crystal  symmetry  case  functional  remark  result  observed
rhombohedral Ta2GaC  R3m  -  RPA@r2SCAN  -  enthalpy of formation -0.60 eV atom⁻¹  -
tetragonal ScAuAg  I4mm  -  r2SCAN+SOC  -  calculated band gap 0.00 eV  -
rhombohedral Ge3Si2  R-3m  +3% (0001) biaxial strain  DFT-r2SCAN  -  volume per atom 22.7 Å3/atom  -
trigonal Sc2AuGa3  P3m1  -  DFT-r2SCAN  without LO-TO splitting  maximum zone-center phonon frequency (no LO-TO splitting) 246 cm-1  -
rhombohedral MgBiO3  R-3  -  WC  -  calculated band gap 0.81 eV  -
orthorhombic In3Ga2AlSb6  Pmm2  -  DFT-r2SCAN  without LO-TO splitting  maximum zone-center phonon frequency (no LO-TO splitting) 316 cm-1  -
Cr2Mn3Al  P4/mmm  at 10 GPa  PET-OMat-S (machine-learned potential)  without LO-TO splitting  maximum zone-center phonon frequency (no LO-TO splitting) 409 cm-1  -
Si5C3  R3m  -2% uniaxial strain along [0001]  non-SCC DFTB (tight binding)  doubtful: it relaxed to a cell whose proportions differ from the given one's by over 8%  lowest optical-branch frequency at the BZ center (negative for an imaginary mode) 115.9 cm-1  -
tetragonal BeZnSe2  P-4m2  +1% strain applied along the [001] axis  DFT-PBEsol  -  volume per atom 19.6 Å3/atom  -
orthorhombic Ti3Mn  Immm  at 6 GPa  r2SCAN+rVV10  -  calculated band gap 0.00 eV  -
tetragonal BaMgPF  P4/nmm  -  DFT-PBEsol  -  lowest optical-branch frequency at the BZ center (negative for an imaginary mode) 78.98 cm-1; mean high-frequency relative permittivity 5.766; static refractive index n(0) averaged over directions 2.401; signed birefringence (n_ε − n_ω) -0.342  -
rhombohedral Nb3MoO6  R3  -  LDA+U  -  density of states N(E) averaged over approximately E_F ± 0.2 eV 0.617 states/eV per atom  -
AuCu3-type YTl3  Pm-3m  -  optB88-vdW  -  density of states N(E) averaged over approximately E_F ± 0.2 eV 0.552 states/eV per atom; mean magnitude of the group velocity on the Fermi surface 6.438 10⁵ m/s  -
rhombohedral GaAlSb2  R3m  -  DFT-PBEsol  without LO-TO splitting  maximum zone-center phonon frequency (no LO-TO splitting) 317 cm-1  -
trigonal In2ZrF6  P-3m1  -  optB88-vdW  -  hole conductivity effective mass (directional harmonic mean) 1.847 m0; G_VRH 9.32 GPa; Hill-averaged Young's modulus 25.42 GPa; single-crystal elastic constant C11 42.77 GPa; single-crystal elastic constant C12 30.41 GPa  -
Nb2GaC MAX phase  P63/mmc  -0.75% (0001) biaxial strain  mBEEF  -  density of states N(E) averaged over approximately E_F ± 0.2 eV 0.409 states/eV per atom; strain-induced change in total energy 1.415 meV atom⁻¹; direction-averaged in-plane stress σ_ip (positive for tension) -2.117 GPa  -
rhombohedral Cd5S2Se3  R3m  +1% (0001) biaxial strain  vdW-DF2  -  volume per atom 30.9 Å3/atom  -
In5Zn  C2/m  -  DFT-PBEsol  -  bulk modulus B_0 46 GPa  -
cubic VMo  Pm-3m  -  DFT-HSE06  -  density of states N(E) averaged over approximately E_F ± 0.2 eV 0.550 states/eV per atom; mean magnitude of the group velocity on the Fermi surface 7.980 10⁵ m/s; G_VRH 44.00 GPa; Hill-averaged Young's modulus 124.7 GPa; single-crystal elastic constant C11 415.7 GPa; single-crystal elastic constant C12 169.2 GPa  -
monoclinic HgPb3Sn2Te6  C2/m  -  r2SCAN+rVV10  -  calculated band gap 0.00 eV  -
half-Heusler ScAuPb  -  -  DFT (LDA)  -  lowest optical-branch frequency at the BZ center (negative for an imaginary mode) 140.9 cm-1  -
tetragonal Li2O  P42/mnm  +0.75% strain applied along the [100] axis  PET-MAD-S 1.6 (machine-learned potential)  -  volume per atom 9.4 Å3/atom  unstrained Li2O (Fm-3m): volume 8.22 Å³/atom (diffraction)
monoclinic PbGe3O8  P2/m  lattice parameters set to SnGe3O8 values  DFT-r2SCAN  -  average distance from each atom to its closest neighbor 1.880 Å; ⟨d_NN⟩ (Pb site, 6-fold coordination) 2.095 Å  -
tetragonal Rh3CuTi4  P4/mmm  -  MACE-MPA-0 (machine-learned potential)  -  volume per atom 14.9 Å3/atom  -
Ta3Nb4  I4/mmm  +0.75% biaxial strain in the (110) plane  DFT-PBEsol  -  volume per atom 17.7 Å3/atom  -
LaAlSi  P-6m2  on the lattice of LaAlGe  DFT-PBEsol  -  average distance from each atom to its closest neighbor 2.743 Å; ⟨d_NN⟩ (Si site, 3-fold coordination) 2.475 Å  -
tetragonal ScKTe2  P-421m  -  GW (G0W0 from r2SCAN)  -  calculated band gap 1.95 eV  -
rhombohedral Mg2Hg2S3Se  R3m  lattice parameters set to Mg2Cd2S3Se values  DFT-HSE06  -  average distance from each atom to its closest neighbor 2.502 Å; ⟨d_NN⟩ (Hg site, 4-fold coordination) 2.577 Å  -
rhombohedral Pb4SiGe3  R3m  -  MACE-MPA-0 (machine-learned potential)  without LO-TO splitting  maximum zone-center phonon frequency (no LO-TO splitting) 289 cm-1  -
H4PbNCl3  R3  at 12 GPa  DFT-r2SCAN  -  static relative permittivity 9.1  -
rhombohedral BeMg3STe3  R3m  -  PET-OMat-S (machine-learned potential)  -  single-crystal elastic constant C44 15.41 GPa; Voigt-Reuss-Hill Poisson ratio ν_VRH 0.324; polycrystalline longitudinal elastic wave velocity v_l 4.230 km s⁻¹; polycrystalline shear wave velocity 2.159 km s⁻¹; Θ_D (elastic) 236.3 K  -
cubic ZrFeRhGa  F-43m  +1.5% (001) biaxial strain  DFT-HSE06  -  strain-induced change in total energy 7.092 meV atom⁻¹; direction-averaged in-plane stress σ_ip (positive for tension) 5.137 GPa  -